Experiment gives bulk Mg2Si (cubic, Fm-3m) a band gap of 0.77 eV.
Task: estimate the DFT (r2SCAN) result for a (100) slab of Mg2Si (dimagnesium silicide) (No. 129) (4.1-Å-thick slab).
Answer: calculated VBM–CBM gap 0.0 eV

Task: estimate the PET-OMat-S (machine-learned potential) result for Ga replacing Ge (Ga_{Ge}) in MnCo2Ge (No. 225) (sublattice concentration 1/8).
Answer: ΔE_sub -0.1 eV

Task: estimate the DFT (r2SCAN) result for Hf6ZrTiN2 (No. 225).
Answer: cell volume per atom 18 Å^3/atom

Q: What does DFT (LDA) give for a (111) slab of K2VBr6 (No. 225) (17.6-Å-thick slab)?
A: The calculated VBM–CBM gap is 0.0 eV.

Task: estimate the DFT (r2SCAN) result for the (0001) surface of Al4HfZr2C6 (R-3m) (16.3 Å film).
Answer: DOS within ~0.2 eV of EF 0.158 states/eV per atom

Task: estimate the DFT (r2SCAN) result for the (110) surface of SrY3In2 (Pmc21) (4.7 Å film) (remark: doubtful: it includes the strain energy of another functional's geometry).
Answer: surface formation energy 1.1 J m⁻²

Task: estimate the hybrid DFT (HSE06) result for a neutral B interstitial (B_{i}) in Ba2Mg4In3Ga (No. 115) (30-atom cell, chemical potentials of the pure elements) (remark: doubtful: it includes the strain energy of another functional's geometry).
Answer: E_f 1.6 eV

Q: What does PET-MAD-S 1.6 (machine-learned potential) give for a (110) slab of Pt4PdZn5 (No. 123) (8.0-Å-thick slab)?
A: The surface formation energy is 1.6 J m⁻².

Task: estimate the PET-OMat-S (machine-learned potential) result for CuIn5 (No. 140).
Answer: bulk modulus 38 GPa

Q: What does rMS-RPBEl give for neutral Se on the Ag site (Se_{Ag}) in SrYAgSe3 (No. 12) (periodic cell with 36 atoms)?
A: The net μ_spin per cell is 0.999 μ_B and the largest single-site spin moment (m_max) is 0.223 μ_B.

Task: estimate the DFT (PBEsol) result for a (11-20)-cut slab of Co2Ni7 (slab thickness ca. 8 Å, Miller indices {211} in the underlying cubic lattice, Al substitution at the outermost Ni positions).
Answer: vacuum work function 4.5 eV

Task: estimate the r2SCAN+SOC result for a neutral Tl vacancy (8-fold site) in Pd3Tl2Se2 (R-3m) (28-atom cell).
Answer: DOS within ~0.4 eV of EF 0.507 states/eV per atom

Task: estimate the DFT (LDA) result for a (100) slab of BaCaCdAs2 (No. 36) (6.6-Å-thick slab).
Answer: electron affinity χ 3.6 eV

Q: What does hybrid DFT (HSE06) give for a (110) slab of VNi2Zn (No. 123) (3.6-Å-thick slab) (remark: doubtful: it includes the strain energy of another functional's geometry)?
A: The surface formation energy is 2.2 J m⁻².

Q: What does DFT (r2SCAN) give for the (001) surface of W2Mo5 (I4/mmm) (11.0 Å film)?
A: The vacuum work function is 3.8 eV.

Task: estimate the MACE-MPA-0 (machine-learned potential) result for LaYCrN4 (No. 11) (remark: without LO-TO splitting).
Answer: highest phonon wavenumber at q = 0 (without LO–TO splitting) 851 cm-1

When GaS (3-layer polytype, R-3m) is measured, the band gap is 2.55 eV (film, room-temperature photoluminescence).
Task: estimate the HSE06+D3(BJ) result for V substituting for S in GaS (R-3m) (7.14% V) (remark: doubtful).
Answer: calculated largest energy gap near the Fermi level 0.936 eV

Task: estimate the DFT (r2SCAN) result for Pb substituting for Mg in MgAl2O4 spinel (Fd-3m) (1 in 8) (remark: doubtful: two programs disagree under PBEsol).
Answer: ΔE_sub 6.7 eV

Q: What does HISS give for BaCaCuBiO5 (No. 99)?
A: The largest single-site spin moment (m_max) is 0.784 μ_B.

Task: estimate the DFT (r2SCAN) result for Nb8B4Sn2SeS (No. 44).
Answer: cell volume per atom 16 Å^3/atom

Task: estimate the r2SCAN+rVV10 result for Cu substituting for Ru in Ru2Al3 (I4/mmm) (1 in 10).
Answer: ΔE_sub 1.3 eV

Task: estimate the MACE-MPA-0 (machine-learned potential) result for Hf6Ta4AlGaC4 (No. 8).
Answer: S-wave velocity of the polycrystalline material 2.261 km s⁻¹ and elastic Debye temperature θD 298.1 K

Task: estimate the HSE12 result for a (100) slab of GdCuGa3 (No. 107) (4.1-Å-thick slab) (remark: doubtful).
Answer: vacuum work function 4.3 eV

Q: What does DFT (r2SCAN) give for Ti3NbAl6Pt6 (No. 25)?
A: The volumetric mass density is 10.61 g/cm³, the mean nearest-neighbor separation is 2.638 Å, the a-axis lattice constant is 3.898 Å, the b is 8.062 Å, the unit cell dimension c is 7.816 Å and the mean separation ⟨d⟩ between niobium and its 12 closest neighbors is 2.812 Å.